kesterite-type Cu2ZnGeS4, substitutional Ni on the Cu site (site 2 of 2), with 25% nickel; vdW-DF-C09 (remark: doubtful); calculated largest energy gap near the Fermi level 0.385 eV; vs experimental value: undoped Cu2ZnGeS4 (I-4): band gap 2.25 eV (single crystal, spectroscopic ellipsometry at room temperature)
LiCaCl3 [R3c], neutral Li-on-Ca antisite, 40-atom cell; TASK; M_tot per cell 0.929 μ_B; largest on-site spin moment 0.090 μ_B